Relaxed structures from a DFT study of Gd on Ti's site in SrTiO3 (Pm-3m)

They can include metastable forms and reference structures, such as a clean host or a free molecule. Learned potentials proposed many of the starting structures, and made any amorphous part.

A periodic cell (GdO36Sr12Ti11, charge -1), relaxed in r2SCAN with forces of up to 0.16 eV/Å left:
60
Lattice="3.9067 7.8133 3.9067 3.9067 3.9067 -7.8133 -3.9067 7.8133 -3.9067" pbc="T T T"
O 0.016 9.861 -9.697
Sr 3.872 7.828 -7.844
O 2.089 9.879 -7.831
Sr -0.052 11.642 -7.826
Sr 3.925 15.683 -7.762
O 1.683 13.413 -7.652
O 3.737 5.615 -6.129
O 0.045 9.62 -6.072
O 2.1 7.807 -5.979
O 3.901 13.554 -6.038
O 2.07 15.61 -6.002
Ti 1.928 5.856 -5.893
Ti -1.949 9.755 -5.887
Ti 1.945 9.785 -5.871
Ti 5.837 9.788 -5.874
Ti 1.952 13.677 -5.857
O -0.017 5.999 -5.761
O 3.894 9.967 -5.784
O -2.052 7.806 -5.736
O 1.836 11.694 -5.662
O 5.749 15.587 -5.741
O 5.642 7.984 -5.593
O -1.662 10.001 -4.085
Sr 0.057 7.782 -3.983
O 2.066 5.995 -3.919
O 1.847 9.611 -3.903
O 5.96 9.975 -3.892
Sr 3.903 11.718 -3.927
Sr 0.068 11.786 -3.927
O 5.648 13.556 -3.938
O 2.064 13.787 -3.889
Sr 3.899 15.607 -3.93
Sr 3.85 7.832 -3.849
O 2.098 3.91 -2.168
O -1.693 7.632 -2.197
O 3.938 9.606 -2.068
O 2.152 11.717 -2.111
O 0.034 5.635 -2.041
Ti -1.929 5.829 -1.964
Ti 1.966 5.828 -1.967
Gd -1.946 9.759 -1.965
Ti 5.847 9.789 -1.977
O 0.003 13.561 -2.041
Ti 1.969 13.644 -1.955
Ti 1.984 9.758 -1.947
O 0.03 2.054 -1.794
O 3.882 5.985 -1.757
O 1.825 7.796 -1.839
O 5.675 11.7 -1.8
O 0.182 9.986 -1.677
Sr -0.016 15.572 -0.079
O 1.834 5.714 0.01
Sr 0.032 7.779 0
Sr 3.922 7.82 -0.005
O 5.772 9.629 -0.032
O 2.19 9.864 0.02
Sr 3.915 11.711 -0.004
O 1.874 13.461 -0.023
O 2.089 7.84 1.823
Ti 1.952 9.761 1.936

A periodic cell (GdO36Sr12Ti11, charge +1), relaxed in r2SCAN with forces of up to 0.23 eV/Å left:
60
Lattice="3.9067 7.8133 3.9067 3.9067 3.9067 -7.8133 -3.9067 7.8133 -3.9067" pbc="T T T"
O 0.54 12.085 -9.668
O 1.826 9.825 -7.872
O -1.762 9.881 -7.865
O 2.227 5.929 -7.811
Sr -0.017 7.873 -7.796
Sr 3.996 11.674 -7.678
O 2.314 13.639 -7.63
Sr -0.054 11.669 -7.463
O 3.937 9.79 -6.043
O 3.94 17.42 -6.034
Ti 1.87 5.831 -5.913
Ti -2.012 9.736 -5.882
Ti 5.838 9.732 -5.868
O 0.032 13.639 -5.934
O 2.1 7.765 -5.825
Ti 2.004 9.792 -5.8
O 2.007 11.693 -5.824
O 5.834 11.744 -5.817
Ti 1.987 13.717 -5.802
O 1.945 15.608 -5.764
O 0.044 9.744 -5.712
O 3.998 13.76 -5.594
O 3.833 5.611 -5.473
O -2.249 9.617 -4.081
Sr 0.144 7.772 -4.029
Sr 0.071 3.876 -3.941
O 1.769 5.811 -3.884
O -1.851 6.137 -3.869
O 5.766 9.698 -3.935
O 2.272 9.782 -3.937
Sr 3.897 11.729 -3.895
Sr 0.028 11.78 -3.933
O 1.87 13.547 -3.859
Sr 3.947 7.834 -3.844
O 0.264 9.693 -2.359
O -1.774 3.94 -2.055
O 5.752 11.714 -2.092
O 3.925 13.74 -2.087
O 1.965 15.618 -2.148
Ti -1.957 5.724 -1.957
Ti 1.93 5.921 -1.965
O 2.112 7.809 -2.001
Gd -1.786 9.688 -1.97
Ti 1.934 13.689 -1.95
O 1.863 3.928 -1.886
Ti 2.054 9.774 -1.923
Ti 5.908 9.81 -1.949
O 0.019 13.633 -1.873
O -0.066 6.177 -1.837
O 3.976 9.733 -1.8
O 2.042 11.737 -1.806
Sr 0.023 3.957 -0.019
O 2.065 5.939 -0.014
Sr 3.922 7.779 -0.045
O 1.761 9.714 0
Sr 0.034 11.727 0.026
O 3.903 9.714 1.671
O 1.89 3.973 1.856
Ti 1.96 9.72 1.953
Sr 3.818 7.731 3.707

A periodic cell (GdO36Sr12Ti11, charge +1), relaxed in r2SCAN with forces of up to 0.19 eV/Å left:
60
Lattice="3.9067 7.8133 3.9067 3.9067 3.9067 -7.8133 -3.9067 7.8133 -3.9067" pbc="T T T"
Gd 1.789 13.728 -9.763
O 1.982 7.746 -9.64
O 2.13 15.813 -9.395
O 2.052 9.888 -7.821
Sr 0.012 11.52 -7.707
O 1.79 13.318 -7.642
O 2.27 7.678 -6.085
O 3.507 6.835 -5.972
O 1.915 15.601 -6.018
Ti 1.828 5.689 -5.863
O 0.101 9.554 -5.949
Ti -1.961 9.665 -5.901
O 3.896 13.647 -5.896
O 0.028 5.82 -5.794
O 3.914 9.806 -5.788
Ti 1.991 9.853 -5.838
Ti 1.932 13.686 -5.841
O 3.91 17.387 -5.817
O 2.221 3.923 -5.65
O -1.92 7.784 -5.683
O -0.008 13.651 -5.699
O 1.899 11.658 -5.605
O -1.913 10.043 -4.08
Sr 3.909 15.577 -3.952
O 2.048 6.038 -3.931
Sr -0.03 7.792 -3.881
O 1.942 9.533 -3.917
Sr -0.028 11.741 -3.891
Sr 3.869 11.694 -3.928
O 5.833 13.431 -3.883
O 2.049 13.802 -3.881
O 1.96 17.417 -3.927
Sr 3.901 7.941 -3.763
O 5.872 10.02 -3.848
O 1.974 3.92 -2.184
O -2.19 7.662 -2.23
O 1.912 11.7 -2.14
Ti -1.976 5.84 -1.986
Ti 1.994 5.837 -2.033
O 0.004 5.908 -2.043
Ti 1.936 9.737 -1.953
Ti 5.893 9.731 -1.986
O 3.95 9.861 -1.954
Ti 1.884 13.623 -1.967
O 0.024 13.765 -2.03
O 0.058 9.661 -1.91
O 2.048 7.806 -1.804
Sr 0.032 3.999 -0.306
O 1.873 5.689 0.012
Sr 0.05 7.797 -0.026
Sr 3.903 7.808 -0.016
O 1.982 9.89 -0.003
Sr 3.883 11.638 0.002
Sr 0.066 11.683 0.046
O 1.932 13.425 -0.035
O 1.967 7.82 1.787
Ti 1.911 5.856 1.908
Ti 1.942 9.721 1.936
O 3.922 9.72 1.934
Sr 3.849 7.709 3.756

A periodic cell (GdO78Sr26Ti25, charge -1), relaxed in r2SCAN:
130
Lattice="11.72 3.9067 0 0 11.72 -3.9067 3.9067 0 11.72" pbc="T T T"
O 2.213 11.533 -2.211
O 7.851 13.479 -2.079
O 3.937 9.528 -1.999
Ti 9.764 9.769 -1.963
O 9.906 11.706 -2.02
Ti 9.751 13.678 -1.962
Ti 1.957 9.728 -1.947
Ti 5.843 9.772 -1.942
O 7.819 9.873 -1.887
O 5.728 11.703 -1.888
O 11.727 13.792 -1.868
O 1.831 7.769 -1.806
O 2.23 2.203 -0.179
Sr 7.819 3.889 -0.024
Sr 4.001 3.977 -0.039
O 1.882 5.702 0.006
O 9.532 5.789 -0.007
O 5.958 5.93 -0.001
Sr 3.927 7.812 0.007
Sr 7.812 7.823 0.015
Sr 11.687 7.841 -0.023
O 5.802 9.686 0.001
O 9.836 9.843 0.012
O 2.035 9.919 0.007
Sr 3.945 11.69 0.032
Sr 7.825 11.709 -0.004
Sr 11.705 11.721 0.005
O 9.68 13.601 0.013
O 11.542 5.628 1.692
O 2.082 7.853 1.82
O 5.968 11.719 1.845
O 6.087 3.923 1.865
O 3.911 5.742 1.879
Ti 9.734 5.846 1.95
O 9.908 7.825 1.899
O 7.819 9.657 1.899
O 11.729 13.587 1.856
Gd 1.959 1.951 1.959
Ti 5.903 1.965 1.965
Ti 1.955 5.895 1.954
Ti 5.885 5.855 1.969
O 5.735 7.824 2.032
Ti 1.953 9.774 1.954
Ti 5.871 9.761 1.971
Ti 9.79 9.76 1.952
O 3.916 9.886 2.031
O 11.701 9.994 2.012
O 9.627 11.733 2.034
Ti 9.747 13.65 1.976
O 9.548 3.887 2.053
O 7.787 6.048 2.091
O 4.096 2.177 2.233
O 1.716 4.088 2.232
O 6.109 2.018 3.926
Sr 7.815 3.924 3.941
O 5.762 5.762 3.906
O 9.895 5.918 3.926
O 2.036 6.086 3.945
Sr 3.922 7.835 3.905
Sr 7.825 7.832 3.921
O 9.714 9.699 3.915
O 5.936 9.868 3.902
Sr 3.904 11.706 3.919
Sr 7.799 11.703 3.888
Sr 11.706 11.728 3.921
O 13.595 13.512 3.933
O 9.941 13.735 3.907
Sr 11.632 3.836 3.954
Sr 3.94 3.986 3.972
Sr 11.669 7.84 4
O 1.689 1.696 4.098
O 3.914 1.883 5.708
O 5.937 7.807 5.693
Ti 5.866 1.947 5.849
O 9.842 3.91 5.813
O 7.812 5.795 5.763
O 13.738 7.821 5.75
O 3.915 9.697 5.782
O 11.724 9.702 5.81
O 9.843 11.715 5.808
Ti 9.746 13.681 5.848
O 5.79 3.912 5.95
Ti 13.675 5.843 5.906
Ti 5.883 5.88 5.871
Ti 9.793 5.852 5.883
O 9.7 7.815 5.925
Ti 5.855 9.755 5.877
O 7.82 9.827 5.922
Ti 9.771 9.765 5.865
Ti 13.688 9.777 5.85
Ti 13.657 13.651 5.856
O 7.83 2.058 6.032
O 3.909 5.925 5.951
O 5.805 11.708 5.98
O 13.607 11.723 6.042
O 11.731 13.735 5.97
O 13.608 3.89 6.109
O 11.698 5.945 6.099
Sr 7.872 11.689 7.729
O 5.715 1.826 7.776
Sr 3.921 3.917 7.811
Sr 7.824 3.921 7.804
Sr 11.715 3.89 7.833
O 9.604 5.795 7.826
O 5.949 6.016 7.8
Sr 3.899 7.79 7.823
Sr 7.834 7.803 7.808
Sr 11.743 7.828 7.842
O 5.788 9.54 7.788
O 13.608 9.659 7.831
O 9.83 9.829 7.816
Sr 3.881 11.639 7.756
Sr 11.717 11.698 7.808
O 9.647 13.611 7.808
O 13.782 13.77 7.826
O 13.83 5.985 7.864
O 7.846 1.864 9.54
O 5.937 3.919 9.533
O 11.714 5.751 9.609
Ti 5.864 1.967 9.732
O 13.756 3.897 9.687
O 3.909 5.734 9.702
O 9.92 7.797 9.7
O 9.701 3.901 9.828
Ti 5.867 5.85 9.776
Ti 9.794 5.884 9.755
Ti 13.675 5.861 9.786
O 3.911 2.019 9.931
O 7.815 5.946 9.877
O 13.576 7.809 9.889

A periodic cell (GdO78Sr26Ti25, charge +1), relaxed in r2SCAN:
130
Lattice="11.72 3.9067 0 0 11.72 -3.9067 3.9067 0 11.72" pbc="T T T"
O 1.645 11.583 -2.203
O 9.631 11.706 -2.066
Ti 1.932 9.757 -1.965
Ti 9.747 9.752 -1.995
O 3.909 9.896 -1.979
Ti 9.782 13.6 -1.973
O 7.862 13.83 -1.973
O 7.817 9.674 -1.916
Ti 5.858 9.79 -1.949
O 6.021 11.719 -1.853
O 11.716 13.426 -1.925
O 2.071 7.788 -1.815
Sr 11.739 7.936 -0.268
O 1.938 2.248 -0.176
Sr 7.762 3.862 -0.058
Sr 7.788 7.803 -0.056
Sr 3.929 3.936 -0.04
O 1.924 5.705 0.001
O 9.748 5.657 0.022
O 5.926 5.957 0.001
Sr 3.926 7.832 -0.014
O 5.852 9.655 -0.002
O 1.995 9.93 0.004
O 9.845 9.865 0.012
Sr 3.959 11.696 0.039
Sr 7.843 11.717 -0.017
Sr 11.768 11.714 -0.017
O 9.76 13.562 0.01
O 5.788 3.91 1.831
O 10.084 7.674 1.824
O 1.993 7.858 1.793
O 5.983 11.689 1.814
Ti 9.648 5.67 1.95
Ti 1.945 5.899 1.939
Ti 5.791 5.859 1.941
O 3.94 5.996 1.902
O 11.321 6.837 1.885
O 7.918 9.566 1.906
Ti 9.814 9.889 1.949
O 11.727 13.637 1.942
O 3.98 1.8 2.002
Gd 1.826 2.018 1.955
Ti 5.868 1.954 1.953
O 7.841 5.805 2.004
Ti 5.898 9.737 1.961
Ti 1.976 9.764 1.959
O 3.953 9.785 1.988
O 11.746 9.828 2.005
Ti 9.762 13.719 1.962
O 10.071 3.899 2.08
O 5.92 7.809 2.068
O 9.718 11.708 2.077
O 2.156 4.117 2.31
O 5.925 2.059 3.901
O 5.847 5.73 3.892
O 9.849 5.915 3.905
Sr 3.936 7.831 3.895
Sr 7.813 7.813 3.935
O 9.769 9.631 3.901
O 5.939 9.892 3.887
Sr 3.915 11.697 3.903
Sr 7.803 11.73 3.924
Sr 11.719 11.755 3.919
O 13.672 13.476 3.926
O 9.812 13.759 3.903
Sr 11.715 3.765 4.032
Sr 3.991 3.927 3.974
Sr 7.787 3.872 3.953
O 13.694 10.045 3.96
O 1.742 1.677 4.082
Sr 11.735 7.937 4.084
O 5.879 7.809 5.675
O 13.706 7.818 5.738
O 3.917 1.901 5.808
O 9.787 3.895 5.779
O 7.827 5.849 5.8
Ti 5.89 5.871 5.849
Ti 9.794 5.884 5.849
O 3.924 9.777 5.82
Ti 13.702 9.806 5.836
O 9.744 11.715 5.752
Ti 13.653 13.644 5.837
Ti 5.873 1.928 5.854
O 7.835 1.982 5.889
Ti 13.668 5.847 5.903
O 3.925 5.864 5.898
Ti 5.872 9.749 5.863
O 7.828 9.754 5.876
Ti 9.762 9.789 5.863
O 11.727 9.788 5.873
O 11.727 13.641 5.877
Ti 9.743 13.681 5.853
O 5.864 3.901 5.965
O 11.699 5.877 6.021
O 9.775 7.812 5.953
O 5.892 11.717 5.977
O 13.666 3.875 6.113
O 13.697 11.728 6.084
Sr 3.851 11.607 7.654
O 5.838 1.795 7.76
Sr 3.899 3.909 7.758
Sr 7.811 3.921 7.799
Sr 11.707 3.913 7.834
O 9.685 5.758 7.824
O 5.936 6.037 7.786
Sr 3.919 7.788 7.804
Sr 7.836 7.828 7.808
Sr 11.72 7.823 7.829
O 5.859 9.564 7.782
O 13.656 9.627 7.832
O 9.781 9.868 7.815
Sr 7.815 11.707 7.795
Sr 11.7 11.716 7.796
O 9.762 13.563 7.802
O 13.704 13.81 7.825
O 13.705 6.005 7.851
O 5.807 3.933 9.503
O 13.652 3.889 9.628
O 3.893 1.912 9.737
Ti 5.844 1.956 9.712
O 7.82 1.978 9.698
O 3.914 5.938 9.71
Ti 5.892 5.877 9.725
Ti 9.764 5.871 9.743
O 11.717 5.882 9.73
O 9.707 7.814 9.668
O 7.824 5.784 9.83
Ti 13.674 5.841 9.751
O 9.807 3.896 9.863
O 13.694 7.805 9.905

A periodic cell (GdO36Sr12Ti11, charge +1), relaxed in HSE06:
60
Lattice="3.9067 7.8133 3.9067 3.9067 3.9067 -7.8133 -3.9067 7.8133 -3.9067" pbc="T T T"
Gd 1.79 13.73 -9.764
O 1.99 7.74 -9.653
O 2.143 15.832 -9.428
O 2.045 9.867 -7.816
Sr -0.001 11.517 -7.698
O 1.788 13.346 -7.623
O 2.294 7.656 -6.055
O 3.49 6.836 -5.96
O 1.909 15.601 -5.996
Ti 1.825 5.68 -5.873
O 0.107 9.566 -5.937
Ti -1.975 9.656 -5.906
Ti 5.841 13.63 -5.877
O 3.896 13.652 -5.893
O 0.037 5.815 -5.796
O 3.92 9.813 -5.794
Ti 1.986 9.867 -5.836
Ti 1.933 13.698 -5.834
O 3.911 17.383 -5.821
O 2.228 3.925 -5.671
O -1.909 7.786 -5.713
O -0.009 13.65 -5.702
O 1.906 11.654 -5.625
O -1.921 10.017 -4.096
Sr 3.907 15.581 -3.956
O 2.04 6.015 -3.922
Sr -0.021 7.781 -3.885
O 1.955 9.553 -3.917
Sr -0.03 11.747 -3.908
Sr 3.867 11.692 -3.926
O 5.833 13.441 -3.887
O 2.044 13.781 -3.873
O 1.971 17.441 -3.929
Sr 3.89 7.947 -3.757
O 5.877 9.998 -3.842
O 1.975 3.926 -2.16
O -2.19 7.648 -2.206
O 1.91 11.7 -2.121
Ti -1.975 5.841 -1.985
Ti 1.996 5.83 -2.043
O 0.006 5.904 -2.036
Ti 5.892 9.726 -1.99
O 3.955 9.857 -1.95
Ti 1.873 13.616 -1.967
O 0.035 13.771 -2.024
O 0.067 9.662 -1.917
Ti 1.928 9.737 -1.949
O 2.047 7.809 -1.827
Sr 0.023 4.004 -0.302
O 1.872 5.714 0.016
Sr 0.057 7.787 -0.027
Sr 3.893 7.81 -0.02
O 1.977 9.872 -0.004
Sr 3.874 11.637 0.008
Sr 0.074 11.696 0.048
O 1.929 13.447 -0.033
O 1.967 7.828 1.806
Ti 1.902 5.861 1.894
O 3.921 9.717 1.923
Sr 3.847 7.698 3.748

A periodic cell (GdO36Sr12Ti11, charge -1), relaxed in HSE06 with forces of up to 0.10 eV/Å left:
60
Lattice="3.9067 7.8133 3.9067 3.9067 3.9067 -7.8133 -3.9067 7.8133 -3.9067" pbc="T T T"
O 0.015 9.857 -9.698
Sr 3.861 7.84 -7.853
O 2.086 9.871 -7.831
Sr -0.06 11.64 -7.813
Sr 3.936 15.687 -7.757
O 1.694 13.419 -7.634
O 3.723 5.621 -6.12
O 0.047 9.631 -6.066
O 2.09 7.808 -5.974
O 3.902 13.556 -6.026
O 2.068 15.611 -5.993
Ti 1.929 5.856 -5.895
Ti -1.952 9.754 -5.887
Ti 1.943 9.787 -5.871
Ti 5.836 9.784 -5.874
Ti 1.952 13.679 -5.854
O -0.018 5.995 -5.763
O 3.892 9.96 -5.788
O 5.755 15.584 -5.75
O -2.048 7.807 -5.745
O 1.837 11.69 -5.666
O 5.649 7.995 -5.605
O -1.672 9.994 -4.102
Sr 0.065 7.777 -3.988
Sr 0.01 3.897 -3.908
O 2.06 5.992 -3.917
O 1.858 9.616 -3.905
O 5.956 9.967 -3.888
Sr 3.902 11.718 -3.926
Sr 0.07 11.789 -3.935
O 5.654 13.562 -3.939
O 2.059 13.779 -3.887
Sr 3.901 15.611 -3.928
Sr 3.845 7.838 -3.846
O 2.092 3.915 -2.16
O -1.699 7.613 -2.193
O 3.942 9.611 -2.064
O 2.149 11.721 -2.105
O 0.036 5.639 -2.037
Ti -1.928 5.827 -1.966
Ti 1.965 5.829 -1.971
Gd -1.947 9.758 -1.965
Ti 5.847 9.79 -1.976
O 0.007 13.568 -2.037
Ti 1.971 13.644 -1.955
Ti 1.986 9.761 -1.947
O 0.027 2.053 -1.803
O 3.88 5.975 -1.762
O 1.836 7.797 -1.847
O 5.678 11.698 -1.808
O 0.2 9.979 -1.69
O 1.838 5.726 0.009
Sr 0.042 7.769 0.009
Sr 3.92 7.818 -0.003
O 5.776 9.639 -0.034
O 2.182 9.858 0.022
O 1.876 13.465 -0.028
O 2.08 7.839 1.833
Ti 1.951 9.759 1.936
Sr 3.881 7.751 3.823

A periodic cell (GdO36Sr12Ti11, net moment 1 μB), relaxed in HSE06 with forces of up to 0.21 eV/Å left:
60
Lattice="3.9067 7.8133 3.9067 3.9067 3.9067 -7.8133 -3.9067 7.8133 -3.9067" pbc="T T T"
Gd 1.865 13.675 -9.791
O 0.02 9.797 -9.696
O 1.912 7.766 -9.644
Sr 3.838 7.866 -7.879
O 2.106 9.854 -7.83
Sr 3.894 15.665 -7.789
Sr -0.036 11.589 -7.747
O 1.785 13.414 -7.633
O 3.647 5.741 -6.469
O 0.058 9.664 -6.067
O 2.043 15.603 -5.979
O 2.06 7.827 -5.917
Ti -1.962 9.743 -5.88
Ti 1.937 9.775 -5.891
Ti 5.804 9.792 -5.868
O 3.96 13.575 -5.876
Ti 1.896 5.875 -5.755
O 3.908 9.956 -5.792
Ti 1.913 13.678 -5.827
O 1.868 3.898 -5.664
O 0.021 5.958 -5.742
O -2.005 7.795 -5.744
O 1.858 11.69 -5.666
O 5.689 7.993 -5.597
O -1.638 9.947 -4.101
Sr 0.022 7.806 -3.952
O 2.205 5.986 -3.923
O 1.882 9.635 -3.895
O 5.926 9.964 -3.876
Sr 3.881 11.703 -3.918
Sr 0.054 11.767 -3.921
O 5.724 13.556 -3.891
O 2.067 13.768 -3.859
Sr 3.876 15.627 -3.936
O 1.897 17.444 -3.932
Sr 3.877 7.92 -3.81
O -1.799 7.626 -2.168
O 2.068 3.922 -2.135
O 0.059 5.719 -2.093
O 2.116 11.721 -2.087
Ti -1.953 5.819 -1.992
O 3.941 9.669 -2.014
Ti 1.951 9.767 -1.998
Ti 5.856 9.802 -1.953
O 0.014 13.581 -2.028
Ti 1.931 13.639 -1.96
Ti 1.951 5.828 -1.925
O 1.892 7.801 -1.855
O 0.028 2.03 -1.838
O 0.145 9.918 -1.767
O 3.914 5.948 -1.747
Sr -0.011 15.498 -0.126
O 1.84 5.742 -0.001
Sr 0.014 7.793 0.004
Sr 3.937 7.821 -0.008
O 2.103 9.87 0.013
Sr 3.909 11.69 -0.008
O 1.87 13.459 -0.019
O 2.099 7.838 1.83
Ti 1.968 9.757 1.834

A periodic cell (GdO36Sr12Ti11, charge +1), relaxed in DD-RSH-CAM with forces of up to 0.11 eV/Å left:
60
Lattice="3.9067 7.8133 3.9067 3.9067 3.9067 -7.8133 -3.9067 7.8133 -3.9067" pbc="T T T"
Gd 1.813 13.723 -9.765
O 1.993 7.739 -9.658
O 2.13 15.84 -9.456
O 2.04 9.856 -7.812
Sr -0.005 11.52 -7.698
O 1.793 13.368 -7.615
O 3.471 6.823 -5.951
O 2.287 7.646 -6.039
O 1.909 15.603 -5.98
Ti 1.819 5.678 -5.873
O 0.11 9.579 -5.935
Ti -1.975 9.661 -5.908
Ti 5.841 13.63 -5.875
O 3.898 13.659 -5.886
O 0.032 5.816 -5.803
O 3.921 9.818 -5.805
Ti 1.99 9.875 -5.838
Ti 1.932 13.696 -5.83
O 3.911 17.385 -5.824
O 2.212 3.922 -5.682
O -1.909 7.787 -5.73
O -0.011 13.649 -5.713
O 1.909 11.658 -5.637
O -1.924 9.998 -4.106
Sr 3.9 15.584 -3.958
O 2.021 5.996 -3.92
Sr -0.017 7.779 -3.886
O 1.967 9.568 -3.922
Sr 3.869 11.691 -3.928
Sr -0.029 11.754 -3.912
O 5.829 13.447 -3.887
O 2.031 13.768 -3.872
O 1.975 17.451 -3.931
Sr 3.891 7.944 -3.761
O 5.878 9.985 -3.842
O -2.179 7.634 -2.192
O 1.974 3.927 -2.149
O 1.914 11.703 -2.109
Ti -1.974 5.834 -1.985
Ti 1.994 5.833 -2.038
O 0.005 5.894 -2.028
Ti 5.894 9.723 -1.985
O 3.957 9.848 -1.951
Ti 1.879 13.62 -1.966
O 0.036 13.77 -2.017
O 0.087 9.664 -1.923
Ti 1.941 9.742 -1.95
O 2.045 7.809 -1.846
Sr 0.024 4.005 -0.288
O 1.877 5.733 0.014
Sr 0.064 7.785 -0.028
Sr 3.889 7.808 -0.021
O 1.978 9.861 -0.003
Sr 3.871 11.637 0.014
Sr 0.07 11.701 0.043
O 1.925 13.455 -0.032
O 1.966 7.831 1.816
Ti 1.906 5.87 1.899
O 3.921 9.718 1.921
Sr 3.849 7.692 3.748

A periodic cell (GdO36Sr12Ti11, charge -1), relaxed in DD-RSH-CAM with forces of up to 0.15 eV/Å left:
60
Lattice="3.9067 7.8133 3.9067 3.9067 3.9067 -7.8133 -3.9067 7.8133 -3.9067" pbc="T T T"
O 0.018 9.841 -9.706
Sr 3.855 7.845 -7.858
O 2.079 9.847 -7.829
Sr -0.059 11.645 -7.803
Sr 3.941 15.682 -7.759
O 1.722 13.438 -7.622
O 3.71 5.637 -6.094
O 0.048 9.65 -6.055
O 2.064 7.806 -5.958
O 3.905 13.568 -6.004
O 2.057 15.607 -5.971
Ti 1.922 5.854 -5.897
Ti -1.953 9.753 -5.894
Ti 1.944 9.784 -5.87
Ti 5.836 9.789 -5.873
O -0.028 5.984 -5.768
O -2.038 7.811 -5.766
O 3.895 9.949 -5.799
Ti 1.953 13.679 -5.846
O 5.765 15.576 -5.765
O 1.849 11.685 -5.681
O 5.667 8.008 -5.631
O -1.696 9.973 -4.114
Sr 0.066 7.774 -3.985
O 2.041 5.982 -3.913
Sr 3.847 7.842 -3.853
O 1.881 9.625 -3.908
O 5.951 9.951 -3.889
Sr 3.9 11.721 -3.925
Sr 0.065 11.785 -3.942
O 5.67 13.576 -3.935
O 2.046 13.761 -3.878
Sr 3.9 15.614 -3.924
O -1.72 7.601 -2.175
O 2.081 3.92 -2.145
O 3.952 9.621 -2.056
O 2.138 11.721 -2.087
O 0.035 5.653 -2.026
Ti -1.929 5.822 -1.968
Ti 1.964 5.833 -1.973
Gd -1.947 9.757 -1.964
Ti 5.851 9.789 -1.976
O 0.006 13.586 -2.028
Ti 1.968 13.644 -1.953
O 1.861 7.798 -1.863
Ti 1.993 9.763 -1.947
O 0.025 2.04 -1.825
O 3.882 5.956 -1.773
O 5.688 11.697 -1.828
O 0.212 9.962 -1.721
O 1.847 5.756 0.008
Sr 0.052 7.766 0.015
Sr 3.92 7.815 -0.006
O 5.789 9.657 -0.041
O 2.162 9.844 0.02
Sr 3.918 11.708 -0.003
O 1.879 13.478 -0.026
O 2.069 7.846 1.849
Ti 1.951 9.759 1.937
Sr 3.874 7.754 3.823

A periodic cell (GdO36Sr12Ti11, net moment 1 μB), relaxed in DD-RSH-CAM with forces of up to 0.17 eV/Å left:
60
Lattice="3.9067 7.8133 3.9067 3.9067 3.9067 -7.8133 -3.9067 7.8133 -3.9067" pbc="T T T"
Gd 1.869 13.67 -9.787
O 1.92 7.76 -9.663
O 0.021 9.784 -9.701
Sr 3.835 7.866 -7.878
O 2.093 9.833 -7.826
Sr 3.893 15.672 -7.792
Sr -0.031 11.598 -7.742
O 1.798 13.433 -7.617
O 3.628 5.752 -6.428
O 0.058 9.682 -6.06
O 2.034 15.603 -5.959
O 2.04 7.825 -5.908
Ti -1.961 9.749 -5.883
Ti 1.939 9.766 -5.891
Ti 5.812 9.805 -5.865
O 3.964 13.584 -5.874
O 0.018 5.949 -5.751
O -2 7.799 -5.764
O 3.912 9.942 -5.799
Ti 1.916 13.672 -5.822
O 1.867 3.895 -5.673
Ti 1.905 5.871 -5.742
O 1.872 11.684 -5.675
O 0.009 13.743 -5.659
O 5.711 8.015 -5.615
O -1.66 9.935 -4.115
Sr 0.02 7.811 -3.955
O 2.172 5.978 -3.915
O 1.902 9.645 -3.897
O 5.928 9.96 -3.877
Sr 3.867 11.689 -3.918
Sr 0.054 11.762 -3.929
O 5.694 13.568 -3.901
O 2.062 13.76 -3.858
Sr 3.871 15.642 -3.934
O 1.903 17.456 -3.934
Sr 3.879 7.911 -3.806
O -1.808 7.604 -2.153
O 2.056 3.926 -2.129
O 0.06 5.724 -2.075
O 2.104 11.719 -2.078
Ti -1.951 5.809 -1.993
O 3.95 9.675 -2.018
Ti 1.961 9.764 -1.999
Ti 5.858 9.804 -1.953
O 0.022 13.6 -2.02
Ti 1.941 13.639 -1.963
Ti 1.953 5.834 -1.917
O 1.907 7.8 -1.866
O 0.025 2.017 -1.845
O 0.169 9.902 -1.779
Sr -0.007 15.507 -0.113
O 1.849 5.756 0.002
Sr 0.009 7.782 0
Sr 3.933 7.811 -0.017
O 2.105 9.861 0.006
Sr 3.908 11.698 -0.01
O 1.878 13.473 -0.021
O 2.087 7.848 1.836
Ti 1.966 9.76 1.815
